DFT results

Calculations on a freestanding sheet of C (carbon) (uniaxial strain of +1% in the sheet plane, transverse to the shortest primitive vector) with PBE yield a calculated energy band gap of 0.00 eV.
With r2SCAN, we obtain for PbZrO3 [Amm2] (-1.6% biaxial strain in the (001) plane) a calculated energy band gap of 3.12 eV.
With HSE06@PBE, we obtain for InGaAl6N8 [Pm] (-1.2% uniaxial strain along [010]) a calculated energy band gap of 3.72 eV.
With PBEsol, we obtain for SnCs4TeS3 [R3m, No. 160] a calculated energy band gap of 1.82 eV.
With r2SCAN, we obtain for Pd4Pt2GeSi2 [Amm2, No. 38] (uniaxial strain ∥ [001]: -1.6%) a calculated energy band gap of 0.00 eV.
Calculations on zinc-blende aluminium antimonide (using the GaSb cell parameters) with WC yield a calculated energy band gap of 1.17 eV. Measurements on unstrained AlSb (F-43m) find a band gap of 1.58 eV (indirect).
Calculations on 2H-WSe2 [P63/mmc] (-1.2% biaxial strain in the (0001) plane) with PBE0@PBE yield a calculated energy band gap of 1.93 eV. Experiment gives unstrained WSe2 (layered bulk crystal, P63/mmc) a band gap of 1.32 eV (scanning tunnelling spectroscopy).
Calculations on ZrMoSe8 [P422] with PBE yield a calculated energy band gap of 0.00 eV.
With PBE, we obtain for cubic cadmium monosulfide [F-43m, No. 216] (pressure: 2 GPa) a calculated energy band gap of 1.11 eV. Experimentally, CdS (sphalerite, F-43m) at ambient pressure has a band gap of 2.42 eV (298 K).
With B3PW91, we obtain for Ni2In-type dirubidium sulfide a calculated energy band gap of 3.52 eV.
With PBE+D3(BJ), we obtain for Ga4Se3S [P3m1] (+1% biaxial strain in the (0001) plane) a calculated energy band gap of 0.70 eV.
Calculations on ordered SnS0.5Se0.5 [Pmn21, No. 31] with HSE06 yield a calculated energy band gap of 0.92 eV.